{"formula": "YGe2NbO8", "sg": "I-4, no. 82", "case": "under uniaxial strain of -2% in the [100] direction", "xc": "PBEsol", "unit cell dimension c [Å]": 10.75, "crystal density [g/cm3]": 6.020, "nearest-neighbor distance averaged over all atoms [Å]": 1.836, "shortest bond length from O to its first coordination sphere [Å]": 1.769, "longest O–neighbour distance in the first coordination sphere [Å]": 1.787, "⟨ε_⊥⟩ [%]": 0.709}
{"formula": "MnCoNi6", "sg": "P4/mmm, no. 123", "xc": "PW91", "average DOS within approximately ±0.2 eV of the Fermi level [states/eV per atom]": 1.089, "spin polarisation near the Fermi level [%]": -64.89, "highest spin moment of any atom [Bohr magnetons]": 3.371}
{"formula": "HfVN2", "sg": "P4/mmm", "case": "no spin", "xc": "LDA", "remark": "doubtful: it includes the strain energy of another functional's geometry", "ΔE with respect to the FM-initialized state [meV per V atom]": -7.36}
{"formula": "CdPb3O4", "sg": "P4mm", "xc": "HSE06@PBE", "calculated direct gap E_g,dir [eV]": 2.563}
{"formula": "Sc4AlN5", "sg": "I4/mmm, no. 139", "case": "at 2.5 GPa", "xc": "CHGNet 0.3.0 (machine-learned potential)", "remark": "without LO-TO splitting", "highest Γ-point phonon frequency [1/cm]": 664}
{"formula": "HfTaNb2N4", "sg": "P3m1, no. 156", "case": "using the TiTaNb2N4 cell parameters", "xc": "r2SCAN", "average DOS within approximately ±0.2 eV of the Fermi level [states/eV per atom]": 0.227}
{"formula": "ScPb2NbO6", "sg": "P4/mmm, no. 123", "case": "using the LuPb2NbO6 cell parameters", "experiment": "unstrained ScPb2NbO6 (alloy, Pm-3m): band gap 3.2 eV (optical absorption edge)", "xc": "PBEsol", "calculated direct gap E_g,dir [eV]": 1.434}
{"formula": "In3NPAs", "sg": "P3m1, no. 156", "xc": "LDA", "remark": "without LO-TO splitting", "highest Γ-point phonon frequency [1/cm]": 500}
{"formula": "Al2SbAs", "sg": "R3m, no. 160", "case": "-2.4% (0001) biaxial strain", "xc": "MS2", "remark": "doubtful: it includes the strain energy of another functional's geometry", "E_strain [meV/atom]": 2.218}
{"formula": "Cu2GaAlO4", "sg": "C2/m, no. 12", "case": "-1% (001) biaxial strain", "xc": "PBE", "E_strain [meV/atom]": 3.072}
{"formula": "AgInTe2 (silver indium ditelluride)", "sg": "R3m, no. 160", "experiment": "AgInTe2 (I-42d): volume 33.02 Å³/atom (diffraction)", "xc": "PET-MAD-S 1.6 (machine-learned potential)", "average volume per atom [Å³ per atom]": 34.1}
{"formula": "Sc2InAlO6", "sg": "R3", "case": "on the lattice of Sc2GaAlO6", "xc": "PBE", "nearest-neighbor distance averaged over all atoms [Å]": 1.954, "mean In-site bond distance (CN = 6) [Å]": 2.172}
{"formula": "Zr2GeSiO8", "sg": "P-4m2, no. 115", "case": "-1.5% (100) biaxial strain", "xc": "LDA", "E_strain [meV/atom]": 3.047, "average of the two in-plane principal stresses (tension taken as positive) [GPa]": -1.325}
{"formula": "Hf3VS8", "sg": "P-3m1", "xc": "rVV10", "net spin moment [Bohr magnetons per atom]": 0.08}
{"formula": "Ba2ScBiO6", "sg": "P4/mmm, no. 123", "xc": "SevenNet-l3i5 (machine-learned potential)", "lowest q = 0 optical phonon frequency ν_opt (minus sign if imaginary) [1/cm]": 71.67}
{"formula": "zinc-blende BeS", "sg": "F-43m", "case": "-3% uniaxial strain along [001]", "experiment": "unstrained BeS (F-43m): band gap 5.5 eV", "xc": "PBE0@PBE", "calculated VBM–CBM gap [eV]": 4.45}
{"formula": "HfTi3MoN5", "sg": "R3m, no. 160", "xc": "SevenNet-l3i5 (machine-learned potential)", "enthalpy of formation [eV per atom]": -1.42}
{"formula": "MnFeCo3Ni3", "sg": "Pmm2", "case": "on the lattice of MnFePd3Ni3", "xc": "vdW-DF", "calculated VBM–CBM gap [eV]": 0.00}
{"formula": "SnTi3Se8", "sg": "P-4, no. 81", "xc": "r2SCANh", "calculated direct gap E_g,dir [eV]": 1.768}
{"formula": "SiC (carborundum)", "sg": "P-6m2, no. 187", "case": "uniaxial strain ∥ [1-100]: +2%, transverse dimensions constant", "experiment": "unstrained SiC (6H, P63mc): band gap 3.02 eV (indirect)", "xc": "r2SCAN+rVV10", "calculated VBM–CBM gap [eV]": 1.94}
{"formula": "BaCaAu2Si2", "sg": "Pmm2", "case": "-3% uniaxial strain along [001]", "xc": "PET-OMAD-S (machine-learned potential)", "average volume per atom [Å³ per atom]": 23.8}
{"formula": "Mg2CdV2O8", "sg": "P2_1/c, no. 14", "xc": "PBE+U", "a-axis lattice constant [Å]": 5.451, "lattice constant b [Å]": 8.840, "unit cell dimension c [Å]": 9.393, "cell angle beta (conventional cell) [°]": 119.5}
{"formula": "K2TaNbO6", "sg": "Fm-3m", "xc": "PBEsol", "remark": "without LO-TO splitting", "highest Γ-point phonon frequency [1/cm]": 899}
{"formula": "Hf2ZrC3", "sg": "I4/mmm", "case": "on the lattice of Hf2TiC3", "xc": "PET-OMat-S (machine-learned potential)", "remark": "without LO-TO splitting", "highest Γ-point phonon frequency [1/cm]": 676}
{"formula": "alpha-quartz silicon dioxide", "sg": "P3_121, no. 152", "case": "-1.5% (0001) biaxial strain", "xc": "PBE+D3(BJ)", "remark": "doubtful", "hole effective mass m_h* harmonically averaged over directions [m0]": 3.387}
{"formula": "L12 Fe3Pd", "xc": "r2SCAN", "net spin moment [Bohr magnetons per atom]": 2.29}
{"formula": "Y3CdAlS7", "sg": "P63", "case": "+0.75% biaxial strain in the (0001) plane", "xc": "PBEsol", "average volume per atom [Å³ per atom]": 20.6}
{"formula": "TaSiCSn", "sg": "P3m1, no. 156", "case": "at 20 GPa", "xc": "SCAN", "calculated VBM–CBM gap [eV]": 0.00}
{"formula": "PbZn5S3Se3", "sg": "P3m1, no. 156", "xc": "r2SCAN+D3(BJ)", "calculated VBM–CBM gap [eV]": 0.97}
{"formula": "HfSnS4", "case": "sheet, uniaxially strained by +3% along a shortest lattice vector", "xc": "PBEsol", "transverse in-plane strain ε_trans [%]": -0.763}
{"formula": "CsZnFeF6", "sg": "Imma, no. 74", "xc": "r2SCAN", "net spin moment [Bohr magnetons per atom]": 0.00}
{"formula": "tetragonal germanium oxide", "experiment": "electronic permittivity 4.4 (along c), refractive index 2.05 (tetragonal, rutile)", "xc": "PBEsol", "lowest q = 0 optical phonon frequency ν_opt (minus sign if imaginary) [1/cm]": 151.3, "ε_∞ (isotropic average)": 4.404, "directionally averaged long-wavelength refractive index": 2.099}